With PBE, we obtain for the (001) surface of perovskite BaZrS3 [Pnma] (3.5 Å film) an electron affinity of 4.10 eV.

Calculations on a freestanding sheet of Bi2Sb4Te9 [Cm] (layer count 2) with r²SCAN+D3(BJ) (remark: doubtful) yield an electron affinity of 4.32 eV.

Calculations on a freestanding sheet of WSSe [R3m] (layer count 4) with WC (remark: doubtful) yield an electron affinity of 3.40 eV.

With PBEsol, we obtain for the (101) face of In2Ba3O6 [I4/mmm] (4.1 Å slab) an electron affinity of 3.23 eV.

Calculations on the (11-20) face of ordered In0.5Ga0.5Te [R-3m] (4.2 Å slab) with PBEsol yield an electron affinity of 4.76 eV.

With vdW-DF-C09, we obtain for the (110) face of zinc-blende indium monoantimonide [F-43m] (13.8 Å slab) an electron affinity of 3.97 eV. As measured, it has an electron affinity of 4.59 eV (single crystal, (110) face, photoelectric threshold minus gap).

With LDA, we obtain for the (100) face of tetragonal yttrium oxide fluoride [P4/nmm] (5.7 Å slab) an electron affinity of 1.61 eV.

Calculations on a freestanding sheet of α-germanium(II) selenide [Pnma] (layer count 3) with LDA yield an electron affinity of 3.93 eV. As measured, GeSe (Pnma) has an electron affinity of 4.27 eV (ionisation energy less the band gap).

With revPBE, we obtain for a freestanding sheet of Hf3Se5S an electron affinity of 4.81 eV.

Calculations on the (11-20) face of carborundum (SiC) [P-6m2] (7.7 Å slab) with PBEsol yield an electron affinity of 4.41 eV. When SiC (phase not stated) is measured, the electron affinity is 4 eV.

Calculations on the (110) surface of In2PAs [I-42d] (8.6 Å film) with PBEsol yield an electron affinity of 4.06 eV.

Calculations on the (001) face of rock-salt barium monoselenide (10.0 Å slab) with PBE+D3 yield an electron affinity of 2.22 eV. When BaSe (cubic, Fm-3m) is measured, the electron affinity is 0.95 eV (298 K).

With PBE, we obtain for the (11-20) face of B2NP [R3m] (5.8 Å slab) an electron affinity of 4.00 eV.

Calculations on the (010) face of ordered Sn0.5Ge0.5O2 [Cmmm] (10.0 Å slab) with SCAN yield an electron affinity of 6.42 eV.

With WC, we obtain for the (11-20) face of ordered Sn0.25Si0.75 [R3m] (film thickness: 6.0 Å, termination: H) an electron affinity of 3.35 eV.

With PBE, we obtain for the (100) surface of Cu3In2AlO6 [C2/m] (14.3 Å film) an electron affinity of 5.50 eV.

Calculations on the (010) face of ordered In0.75Ga0.25N [Cm] (5.2 Å slab) with SCAN yield an electron affinity of 4.80 eV.

Calculations on the (100) face of GaIn2Sb3 [Imm2] (6.8 Å slab) with r2SCAN yield an electron affinity of 4.40 eV.

With HSE06@PBE, we obtain for the (110) face of rubidium bromide (RbBr) [Pm-3m] (5.6 Å slab) an electron affinity of 1.23 eV.

Calculations on the (11-20) face of Cd2BaP2 [P-3m1] (6.7 Å slab) with PBE yield an electron affinity of 3.33 eV.

With rSCAN, we obtain for the (11-20) face of sodium bismuth disulfide (NaBiS2) [R-3m] (12.2 Å slab) an electron affinity of 3.03 eV.

With HSE06@PBE, we obtain for a freestanding sheet of boron nitride (BN) [P-6m2] (layer count 3) an electron affinity of 0.84 eV. Experiment gives BN (cubic, F-43m) an electron affinity of -0.3 eV.

With r²SCAN+rVV10, we obtain for a thin film exposing the (110) face of indium monoarsenide (InAs) (~9 Å thick) an electron affinity of 4.00 eV.

With HSE06, we obtain for a neutral S monovacancy (V_S) in a sheet of molybdenum(IV) sulfide (MoS2) (supercell of 36 atoms at an in-plane biaxial strain of +1.2%) an electron affinity of 4.61 eV.

Calculations on a freestanding sheet of BiSbTe3 [R3m] (1 layer thick) with LDA yield an electron affinity of 4.50 eV.

Calculations on a neutral Cd vacancy in a sheet of Cd2HgCl6 (27-atom cell) with PBEsol yield an electron affinity of 7.67 eV.

With PBE+D3(BJ), we obtain for a freestanding sheet of Pt2SnSSe5 [Cm] (1 layer thick) (remark: doubtful) an electron affinity of 4.49 eV.

With TPSS, we obtain for a thin film exposing the (001) face of scandium(III) nitride (ScN) (thickness ~9 Å, Y replacing the outermost Sc atoms) an electron affinity of 2.02 eV.

With PBE, we obtain for the (110) face of orthorhombic tridymite (silicon(IV) oxide) [C222_1] (4.4 Å slab) an electron affinity of 2.97 eV. As measured, SiO2 (phase not stated) has an electron affinity of 0.9 eV.

With PBE+D3(BJ), we obtain for a freestanding sheet of MoSTe [Cm] (layer count 2) an electron affinity of 4.01 eV.

Calculations on the (100) face of titanium(IV) oxide(B) [C2/m] (11.6 Å slab) with revPBE yield an electron affinity of 4.46 eV. In experiments on TiO2 (phase not stated), the electron affinity is 4.2 eV (approximate, solar cell photoanode).

With SCAN, we obtain for the (100) face of ordered Cs0.5Li0.5Br [P4/nmm] (15.7 Å slab) an electron affinity of 1.35 eV.